formula, space group, method, remark, result, expt.
cubic NiCu3S4, P-43m, r²SCAN, -, volume 19 Å³ per atom, -
CsTlTe2, I-4m2, HSE06, -, calculated band gap 0.7 eV, -
tetragonal FeKTe2, I-42d, r2SCAN+rVV10, -, formation energy -0.5 eV per atom, -
monoclinic AlPO4, P2/c, r²SCAN, -, volume 8 Å³ per atom, "AlPO4 (P3221): volume = 12.88 Å³/atom (298 K, diffraction)"
trigonal Y2CaC, P-3m1, r²SCAN, -, calculated band gap 0.0 eV, -
orthorhombic WAg2O4, Fmm2, HSE06, -, volume 14 Å³ per atom, -
tetragonal ZnAg2GeTe4, I-4, r2SCAN+rVV10, -, formation energy -0.2 eV per atom, -
trigonal Pt2TlS3, P-3m1, HSE06, -, calculated band gap 1.2 eV, -
orthorhombic PbZnRh, Pnma, r²SCAN, -, shear modulus 39 GPa; Young's modulus 104 GPa, -
cubic Sc2HgO4, Fd-3m, GGA-PBE, -, density 6.15 g/cm³; energy above competing phases 45 meV/atom; cohesive energy 5.56 eV/atom, -
orthorhombic Pt3Na2S4, Fmmm, r²SCAN, -, volume 21 Å³ per atom, -
rhombohedral Mg4Gd, R-3m, GGA-PBE, -, bulk modulus 36 GPa, -
tetragonal CoSr2Ge2O7, P-42_1m, r²SCAN, -, net magnetic moment 0.0 μB per atom, "saturation moment per atom = 0.275 μB (in a saturating field, along c, 1.4 K, pulsed-field magnetization)"
Mg3PN, Pm-3m, G0W0 with the Wannier-Mott model (from r2SCAN), with the Wannier-Mott model standing in for that equation, calculated optical gap by G0W0 and the Bethe-Salpeter equation 2.82 eV, -
triclinic YPb2F7, P1, r2SCANh, -, calculated least direct gap 5.87 eV; density 7.24 g/cm³; energy above competing phases 3 meV/atom, -
rock-salt VN, Fm-3m, r²SCAN, -, net magnetic moment 0.0 μB per atom, -